PBE gives Ga4Al2P3As3 (space group P3m1) (on the lattice of In4Al2P3As3) a bulk elastic modulus of 30 GPa.

revPBE gives MgLiP (space group No. 62) a directional harmonic mean hole mass ⟨1/mh*⟩⁻¹ of 0.339 mₑ.

PBEsol predicts that Cs₂SiSe₃ (space group No. 12) (+5.4% shear strain between [001] and [010]) has a mean nearest-neighbor separation of 2.691 angstrom, a shortest Cs–neighbor distance in the first coordination shell of 3.530 angstrom and a longest Cs–neighbour distance in the first coordination sphere of 4.057 angstrom.

r2SCAN gives cubic zirconium dioxide (at 9 GPa) a calculated band gap of 4.08 eV. Experiment gives ZrO2 (cubic fluorite, Fm-3m) at ambient pressure a band gap of 5.8 eV (indirect).

HSEsol gives LiCuCl₂ (space group No. 31) a calculated lowest direct band-gap energy E_dir of 3.377 eV.

r2SCAN gives PbBeS₂ (space group No. 140) a formation energy of -0.71 eV per atom.

PBE+D3(BJ) predicts that W2MoReTe8 (space group Pm) (+1.6% uniaxial strain along [100], other dimensions held) has a mean density of states in a window of roughly ±0.4 eV centred on EF of 0.373 states/eV per atom, a strain energy per atom of 3.072 meV per atom and an applied uniaxial stress (σ > 0 for tension) of 2.561 GPa.

PBEsol gives GeCo (space group No. 221) (no spin) (remark: doubtful: it includes the strain energy of another functional's geometry) an E − E(FM start) of 28.83 meV per Co atom.

r2SCAN predicts that orthorhombic nickel germanide (space group No. 62) has a mean density of states in a window of roughly ±0.2 eV centred on EF of 0.265 states/eV per atom.

WC gives Ga₂NP (space group No. 156) (on the lattice of Al2NP) a mean density of states in a window of roughly ±0.2 eV centred on EF of 0.079 states/eV per atom.

PBEsol gives Mg₃CTe (space group No. 221) (+1.6% biaxial strain in the (001) plane, other dimensions held) (remark: doubtful) a ⟨ε∞⟩ of 12.20.

PBEsol gives Ba₂ZrPbO₆ (space group No. 225) (+1% biaxial strain in the (111) plane) a low-frequency dielectric constant of 55.6.

PBE+D3(BJ) gives CuAlF₂Cl₂ (space group No. 99) an electron band mass of 0.34 mₑ.

PET-MAD-S 1.6 (machine-learned potential) predicts that half-Heusler HfPtGe has a bulk elastic modulus of 155 GPa.

LDA gives Al₃NPSb (space group No. 8) (+0.5% uniaxial strain along [100]) a mean density of states in a window of roughly ±0.2 eV centred on EF of 0.175 states/eV per atom, a strain energy per atom of 0.219 meV per atom and an applied uniaxial stress (σ > 0 for tension) of 0.748 GPa.

PBE predicts that KNa₇B₄O₁₀ (space group No. 1) has a formation energy of -2.08 eV per atom.

SevenNet-l3i5 (machine-learned potential) gives full-Heusler VMn₂Al a lowest optical-branch frequency at the BZ center (negative for an imaginary mode) of 122.3 cm^-1.

rVV10 predicts that Ge₂C₃ (space group No. 166) has a mean density of states in a window of roughly ±0.2 eV centred on EF of 0.165 states/eV per atom.

HSE06 gives CaAl2Si2-type BaCd₂As₂ (space group No. 164) a calculated band gap of 0.80 eV. When BaCd2As2 (P-3m1) is measured, the band gap is 0.73 eV (powder, photoluminescence).

PBEsol predicts that hexagonal gallium phosphide (+0.8% biaxial strain in the (10-10) plane) has a directional harmonic mean hole mass ⟨1/mh*⟩⁻¹ of 0.237 mₑ, a strain energy per atom of 1.412 meV per atom and a half-trace of the in-plane stress tensor (compression negative) of 1.427 GPa. As measured, unstrained GaP (F-43m) has a hole mass of 0.67 m_e (300 K).

MACE-MPA-0 (machine-learned potential) gives Mg2HfGeO6 (space group R3) an atomic volume of 10.8 Å3/atom.

PBE predicts that ErRuNiSi₂ (space group No. 119) has a mean density of states in a window of roughly ±0.2 eV centred on EF of 1.063 states/eV per atom, a spin polarisation near the Fermi level of -58.95 % and a maximum site-projected spin moment of 2.565 μB.

PBE gives MgZnSSe (space group No. 25) (+2% uniaxial strain along [001], other dimensions held) (remark: without LO-TO splitting) a highest Γ-point phonon frequency of 317 cm^-1.

PBE gives AlB₂N₃ (space group No. 36) (+3.6% shear strain between [010] and [001]) a mean nearest-neighbor separation of 1.616 angstrom, a shortest B–neighbor distance in the first coordination shell of 1.550 angstrom and a longest B–neighbour distance in the first coordination sphere of 1.655 angstrom.

PBE predicts that HfZr3O8 (space group Immm) has an atomic volume of 13.0 Å3/atom.

PBEsol predicts that Dy2Hf2O7 (space group Fd-3m) (+1% uniaxial strain along [110]) has a magnetic moment per atom of 0.91 μB per atom.

HSE06@PBE predicts that wurtzite indium phosphide (-3% biaxial strain in the (11-20) plane) has a calculated lowest direct band-gap energy E_dir of 1.540 eV. When InP (P63mc) is measured, the band gap is 1.42 eV (nanostructure, 300 K, photoluminescence).

PBE predicts that ScTaFe₂ (space group No. 225) (remark: doubtful) has a mean density of states in a window of roughly ±0.2 eV centred on EF of 0.258 states/eV per atom and a Fermi velocity averaged over the Fermi surface of 2.538 10⁵ m/s.

RPBE gives Ge8SSe7 (space group Cm) (remark: doubtful) a directional harmonic mean hole mass ⟨1/mh*⟩⁻¹ of 0.410 mₑ.

optB86b-vdW gives Ge2SiC (space group P-4m2) (+2% biaxial strain in the (100) plane) an atomic volume of 17.1 Å3/atom.

PET-OMAD-S (machine-learned potential) predicts that Pd₄Se₃S₅ (space group No. 146) (+0.8% biaxial strain in the (0001) plane) has an atomic volume of 17.9 Å3/atom.

PBEsol+D3 predicts that In₃P₂As (space group No. 20) has a bulk elastic modulus of 64 GPa.